stannite-type Cu2GeHgS4, uniaxially strained by -2.25% along [110] | MACE-MPA-0 (machine-learned potential) (remark: without LO-TO splitting) | top zone-centre optical mode 332 cm^-1
CdS7Zn6 (R3m), under +1.8% shear between [11-20] and [0001] | PET-OMat-S (machine-learned potential) (remark: without LO-TO splitting) | top zone-centre optical mode 331 cm^-1
BiIr2SbTi2 (P-4m2) | LDA (remark: without LO-TO splitting) | top zone-centre optical mode 272 cm^-1
Cl4KRbRuSe2 (I-4m2) | PBEsol (remark: without LO-TO splitting) | top zone-centre optical mode 325 cm^-1
ordered AlAs0.2Sb0.8 (R3m), uniaxially strained by +3% along [1-100] | PBEsol (remark: without LO-TO splitting) | top zone-centre optical mode 350 cm^-1
LaPd2Au (P4/mmm) | PBEsol (remark: without LO-TO splitting) | top zone-centre optical mode 156 cm^-1
CsCl-type CoSi, uniaxially strained by +1% along [001] | HSE06 (remark: without LO-TO splitting) | top zone-centre optical mode 277 cm^-1; vs observed: unstrained CoSi (B20 cubic, P213): highest zone-centre phonon 423.4 cm⁻¹ (single crystal, 40 K, inelastic neutron scattering)
AlSiO3 (P-31m) | PET-MAD-S 1.6 (machine-learned potential) (remark: without LO-TO splitting) | top zone-centre optical mode 911 cm^-1
AlAsSeZn (R3m) | r2SCAN (remark: without LO-TO splitting) | top zone-centre optical mode 366 cm^-1
HgP2 (I4_122) | PET-MAD-S 1.6 (machine-learned potential) (remark: without LO-TO splitting) | top zone-centre optical mode 439 cm^-1
AlCu4Zn (C2/m), (100) in-plane biaxial strain of +1.5% | PBEsol (remark: without LO-TO splitting) | top zone-centre optical mode 299 cm^-1
C6Mo3Si2Ti (P3m1), uniaxially strained by -1.5% along [0001] | MACE-MPA-0 (machine-learned potential) (remark: without LO-TO splitting) | top zone-centre optical mode 659 cm^-1